Calculated properties

Ta3Ir in Pm-3n | PET-OMat-S (machine-learned potential) | V/N: 17 A^3/atom
Ti3V2Al in Cmmm, no. 65 | PET-MAD-S 1.6 (machine-learned potential) (remark: doubtful: it relaxed to a cell whose proportions differ from the given one's by over 8%) | VRH shear modulus G: 39.09 GPa | modulus of elasticity (Hill average): 105.6 GPa | ω_max(Γ) of the simulation cell: 342.4 cm-1 | enthalpy of mixing ΔH_mix from the Cmmm end members V5Al and Ti5Al: 60.22 meV per atom | VRH Poisson's ratio: 0.351 | longitudinal wave velocity of the polycrystalline aggregate: 5.930 km s⁻¹
Hf4TeS3H4Br4 in R3m | optPBE-vdW | reciprocal of the direction-averaged inverse hole effective mass: 0.801 m_e | enthalpy of mixing ΔH_mix from the R3m end members HfSHBr and HfTeHBr: 3.571 meV per atom
HgZn4S2Te3 in R3m, no. 160 | PET-MAD-S 1.6 (machine-learned potential) | V/N: 26 A^3/atom
Co2Ni2GeSi3 (110) in Fmm2, no. 42, 4.4 Å film | HISS (remark: doubtful) | vacuum work function: 4.8 eV
Y3Ru2Al9 in Immm, no. 71, neutral vacant Al site (10-fold site), 42-atom cell | GGA-PBEsol | density of states within about 0.4 eV of the Fermi energy: 0.481 states/eV per atom
SrCO3 in P2_1/m, no. 11 | GGA-PBEsol | reciprocal of the direction-averaged inverse hole effective mass: 1.940 m_e | VRH shear modulus G: 27.54 GPa | modulus of elasticity (Hill average): 71.91 GPa | VRH Poisson's ratio: 0.306 | longitudinal wave velocity of the polycrystalline aggregate: 5.147 km s⁻¹; vs measured: SrCO3 (Pnma): longitudinal speed of sound 5.3 km/s (isotropic average from Brillouin elastic constants); SrCO3 (strontianite (aragonite type), Pnma): shear modulus 32 GPa (single crystal, 298 K, from single-crystal stiffnesses, Brillouin spectroscopy)
CuSbTe (110) in Pnma, no. 62, 8.2 Å film | HSE | electron affinity (EA): 4.2 eV